Computed values

According to DFT (r2SCAN), ordered TiSn₀.₅Si₁.₅ in #20 has a volume of 16 Å³ per atom.

According to r²SCAN+rVV10, TlBSe₃ in #9 has a volume of 24 Å³ per atom. In experiments on it, the volume is 24.00 Å³/atom (diffraction).